Simulation summary

Crystal  Symmetry  Case  observed  Theory  Remark  Result
Ta2S  P4/nmm, no. 129  -  -  r2SCAN  -  total magnetic moment per atom 0.00 μ_B/atom
LaAl2  P6/mmm  -  LaAl2 (cubic, Fd-3m): formation enthalpy = -151 kJ/mol (298 K)  r2SCAN  -  ΔEf -0.51 eV/atom
Sn2AsTe  R-3m, no. 166  -  -  r2SCAN+rVV10  -  K0 37 GPa
Ca2CuAlO3S  P4/nmm, no. 129  (001)-oriented surface  -  r2SCAN  -  E_surf 1.05 J/m2
Sr2B2O5  P-1  -  Sr2B2O5 (P21/c): volume = 13.56 Å³/atom (diffraction)  r2SCAN  -  volume per atom 14.0 A^3/atom
TiWN4H2  Pm, no. 6  -  -  HSE06  -  theoretical minimum direct band gap 2.19 eV
SmCoGe2  Cmcm, no. 63  (131)-oriented surface  -  r2SCAN  on (131), nearest to Co  r2SCAN dissociative adsorption energy of CH4 (adjacent fragments) -0.05 eV
K2MgSn  Cmcm, no. 63  -  -  r2SCAN  -  total magnetic moment per atom 0.00 μ_B/atom
CaGd3Tb4N8  Cmmm, no. 65  -  -  r2SCAN  -  K0 156 GPa
NaCl-type scandium monoantimonide  -  (100)-oriented surface  -  r2SCAN  -  electron work function 4.28 eV
Sc4TeSe4  I4/m, no. 87  -  -  r2SCAN  -  volume per atom 23.3 A^3/atom
BaSi3O7  Ama2, no. 40  H_{i}  -  the study of a defect (r2SCAN, against HSE06's band edges)  -  defect formation energy at mid-gap under the most favorable growth conditions 0.86 eV
CsIr2B2  I4/mmm  -  -  r2SCAN+rVV10  -  theoretical density 8.82 g/cc; energy above the convex hull of competing phases -70 meV/atom; atomization energy per atom 5.97 eV/atom; N(EF) 0.27 per eV per atom
CuBe4BTe6  C222  -  -  HSE06  -  theoretical minimum direct band gap 2.02 eV
V3(PO4)2  Cmc21  -  -  r2SCAN+U  -  shear modulus G 51 GPa; Young's modulus of elasticity 131 GPa
BIT (Bi4Ti3O12)  Cc, no. 9  -  -  HSE06  -  HSE06 Fermi surface complexity factor for electrons 1.3; HSE06 conduction-band effective mass in the light-mass direction 0.76 m₀; me* (HSE06, heaviest direction) 16.41 m₀; HSE06 minimum direct CB1–CB2 splitting near the CBM 0.19 eV; assured HSE06 conduction-band complexity factor 1.3; assured electron density-of-states effective mass (HSE06) 1.35 m₀